Crystal	Symmetry	Case	Theory	Remark	Result	observed
HgY	Pm-3m, no. 221	-	PBE	-	bulk modulus K 66 GPa	-
InTaCl₈	P2, no. 3	biaxial ε∥ = +0.75%, (010) plane	LDA	-	calculated bandgap energy 2.40 eV	-
HfPtS₄	P2/m, no. 10	biaxial ε∥ = -0.75%, (100) plane	HSE06@PBE	-	calculated direct gap Eg,dir 1.844 eV	-
CoTiSn	P6₃/mmc, no. 194	biaxial ε∥ = +0.5%, (10-10) plane	PBE	-	c-axis lattice parameter 5.561 Å; density 7.908 g/cm^3; nearest-neighbor distance averaged over all atoms 2.632 Å; shortest bond length from Co to its first coordination sphere 2.558 Å; maximum first-shell Co–neighbour separation r_max 2.928 Å; out-of-plane strain ε⊥ for the (10-10) orientation -0.512 %	-
SrBaRhO4	I4mm	-2.4% biaxial strain in the (001) plane	PBEsol	-	out-of-plane strain ε⊥ for the (001) orientation 1.469 %	-
D019 trititanium aluminide	-	uniaxial [0001] strain of -0.5%	r²SCAN+rVV10	-	average volume per atom 16.4 Å3/atom	unstrained Ti3Al (P63/mmc): volume 16.72 Å³/atom (300 K, diffraction)
cesium lead fluoride	I4/mcm, no. 140	-	vdW-DF-cx	-	heat of formation -2.69 eV atom⁻¹	-
BiIn₃Se₂Te₄	-	two-dimensional structure	PBE	doubtful	valence band maximum below the vacuum level 5.43 eV	-
L12-ordered CuAu₃	-	-	PET-OMat-S (machine-learned potential)	-	polycrystalline shear modulus in the Voigt-Reuss-Hill approximation 23.56 GPa; aggregate Young's modulus Y (VRH) 66.87 GPa; c11 157.6 GPa; c12 128.5 GPa; c44 32.52 GPa; ν (Hill average) 0.419	-
HfSnS2Se2	-	sheet	HSE06	-	calculated bandgap energy 0.52 eV	-
VF2	P42/mnm	-	PBEsol	doubtful	min. optical phonon freq. at Γ (imag. as negative) 38.57 1/cm	-
Sr₂PbSnO₆	Fm-3m, no. 225	-	PBEsol	-	heat of formation -1.98 eV atom⁻¹	-
TaWSe₂Te₂	P3m1, no. 156	-	PBE+D3(BJ)	-	density 9.520 g/cm^3; nearest-neighbor distance averaged over all atoms 2.650 Å; unit cell dimension a 3.433 Å; c-axis lattice parameter 26.58 Å; mean bond length between the Ta site and its 6 nearest neighbours 2.728 Å	-
B20 manganese monosilicide	P2₁3, no. 198	biaxial ε∥ = -0.5%, (001) plane	MACE-MPA-0 (machine-learned potential)	-	energy difference ΔE with respect to the unstrained lattice 0.695 meV atom⁻¹; avg. in-plane stress (+ = tension) -1.922 GPa	-
Ba₂SbF	P4/mmm, no. 123	-	PBEsol	-	c44 19.30 GPa; ν (Hill average) 0.237; polycrystalline P-wave velocity 3.602 km/s; aggregate shear-wave velocity VS 2.115 km/s; elastic Debye temperature θD 216.3 K	-
CoNi	Fd-3m, no. 227	-	BLYP	doubtful: it includes the strain energy of another functional's geometry	energy relative to the ordered R-3m structure 0.529 meV atom⁻¹	-
BeZn₂	Amm2, no. 38	biaxial ε∥ = +0.5%, (100) plane	MACE-MPA-0 (machine-learned potential)	-	average volume per atom 12.4 Å3/atom	-
Ag₂MnSe₂O₈	C2/c, no. 15	-	PBE+U	-	maximum spin magnetic moment on a single atom 4.630 Bohr magnetons	-
GaAlAsSb	Pmm2, no. 25	-	HSE06@PBE	doubtful: the step to a band edge, which was taken from another method's bands, may not hold here	calculated direct gap Eg,dir 0.768 eV	-
zinc silicon nitride	P3m1, no. 156	P = 6 GPa	GW (G0W0@PBEsol)	-	calculated direct gap Eg,dir 1.989 eV	-
Ru2CoSn	Pm-3m	-	SevenNet-l3i5 (machine-learned potential)	-	heat of formation 0.14 eV atom⁻¹	-
bismuth vanadate	P-1, no. 2	P = 5 GPa	PBEsol	-	average volume per atom 11.8 Å3/atom	BiVO4 (Pbcn) at ambient pressure: volume 13.51 Å³/atom (diffraction)
Mg4NPCl2	I-4m2	-	r²SCAN+D3(BJ)	-	calculated direct gap Eg,dir 2.438 eV	-
ScTaGa2As2	F222	-	SevenNet-l3i5 (machine-learned potential)	-	polycrystalline shear modulus in the Voigt-Reuss-Hill approximation 42.26 GPa; aggregate Young's modulus Y (VRH) 113.7 GPa	-
double perovskite Ba₂CaIrO₆	-	uniaxial [001] strain of +2.4%	PET-OMat-S (machine-learned potential)	not the ground state	average volume per atom 15.4 Å3/atom	unstrained Ba2CaIrO6 (Fm-3m): volume 14.63 Å³/atom (298 K, diffraction)
SiPS3	Pc	-	r²SCAN+rVV10	-	heat of formation -0.26 eV atom⁻¹	-
Nd₂PdO₄	I4/mmm, no. 139	-	r2SCAN	doubtful	density of electronic states g(E) within roughly 0.2 eV on either side of the Fermi level 0.242 states/eV per atom; degree of spin polarisation around EF -26.10 %	-
La₄CuAlO₈	C2/m, no. 12	-	WC	doubtful: it includes the strain energy of another functional's geometry	heat of formation -2.97 eV atom⁻¹	-
GeAsSe	-	sheet, +2% biaxial strain in its plane	PBEsol	-	energy difference ΔE with respect to the unstrained lattice 5.278 meV atom⁻¹; average in-plane stress (tensile positive) 1.042 N/m	-
tetragonal zinc fluoride	-	-	PBE	-	calculated direct gap Eg,dir 3.549 eV	band gap 7.0 eV
tungsten dinitride	P6₃/mmc, no. 194	+2.4% axial strain along [0001] at fixed cross-section	PBE	-	nearest-neighbor distance averaged over all atoms 1.663 Å; shortest bond length from W to its first coordination sphere 2.123 Å; maximum first-shell W–neighbour separation r_max 2.123 Å	-
ReMoO₆	P4/mnc, no. 128	-	MACE-MPA-0 (machine-learned potential)	doubtful: the cells may differ in a second way, such as a distortion that only some of them made, so their differences needn't come from the stated change	energy relative to the ordered P4212 structure -5.657 meV atom⁻¹	-